Simulation summary

## ottemannite (Sn2S3), +1.5% strain applied along the [010] axis
DFT-PBEsol results
volume: 22.9 Å³/atom
expt.: unstrained Sn2S3 (Pnma): volume 23.28 Å³/atom (diffraction)